{"compound": "Rh3IrO8", "space_group": "C2/m", "method": "DFT (PBE)", "lattice parameter a [Å]": 9.069, "lattice parameter b [Å]": 6.257, "c [Å]": 4.536}
{"compound": "In2Al3Sb5", "space_group": "No. 8", "system": "neutral Sb monovacancy (VSb) (site 3 of 5), 30-atom supercell, elemental reference states", "method": "r²SCAN+D4", "remark": "doubtful: it includes the strain energy of another functional's geometry", "formation energy E_f [eV]": 3.93}
{"compound": "Pt4SSe7", "space_group": "Pm", "system": "Fe substituting for Pt (site 3 of 3), 1 in 8", "method": "r²SCAN+rVV10", "lattice parameter a [Å]": 5.059, "lattice parameter b [Å]": 7.403, "c [Å]": 6.400, "⟨dNN⟩ (dopant site, 6-fold coordination) [Å]": 2.379, "volume change per atom [%]": -5.369}
{"compound": "(11-20)-oriented Au2AgSn surface", "space_group": "No. 187", "system": "4.2 Å thick layer", "method": "optB88-vdW", "remark": "doubtful: it includes the strain energy of another functional's geometry", "surface energy σ [J m⁻²]": 0.76}
{"compound": "NiFe", "space_group": "C2", "system": "(100) surface, 4.0 Å film", "method": "DFT (r2SCAN)", "density of states N(E) averaged over approximately EF ± 0.2 eV [states/eV per atom]": 0.685, "near-EF spin polarization [%]": -64.16, "highest spin magnetic moment among all atomic sites [μ_B]": 3.109}
{"compound": "(010)-oriented W2Si3Ge surface", "space_group": "No. 38", "system": "6.9 Å thick layer", "method": "DFT (PBE)", "mean nearest-neighbour (NN) spacing [Å]": 2.544, "extent of the slab's atomic coordinates along the surface normal [Å]": 5.200, "shortest interatomic distance [Å]": 2.478}
{"compound": "InAl2N3", "space_group": "No. 36", "system": "Sn at the Al position (SnAl) (site 2 of 2), 1 in every 8 substituted", "method": "DFT (r2SCAN)", "lattice parameter a [Å]": 3.265, "lattice parameter b [Å]": 17.45, "c [Å]": 5.242, "⟨dNN⟩ (dopant site, 4-fold coordination) [Å]": 2.078, "volume change per atom [%]": 4.527}
{"compound": "(11-20)-oriented Cd2Hg2S3Se surface", "space_group": "No. 156", "system": "10.7 Å thick layer", "method": "DFT (PBEsol)", "remark": "doubtful: it includes the strain energy of another functional's geometry", "surface energy σ [J m⁻²]": 0.35}
{"compound": "InGaAl2P4", "space_group": "No. 8", "method": "DFT (PBEsol)", "shortest interatomic distance [Å]": 2.339}
{"compound": "SnHfO3", "space_group": "No. 148", "system": "isolated sheet, 2-layer", "method": "rev-vdW-DF2", "ionization energy [eV]": 5.21}
{"compound": "WGeSi", "space_group": "No. 107", "method": "DFT (PBEsol)", "lowest Γ-point phonon frequency excluding acoustic modes (imaginary reported as negative) [cm⁻¹]": 186.6}
{"compound": "Pd", "space_group": "No. 225", "observed": "volume = 14.71 Å³/atom (diffraction)", "method": "DFT (r2SCAN)", "atomic volume [A^3/atom]": 14.9}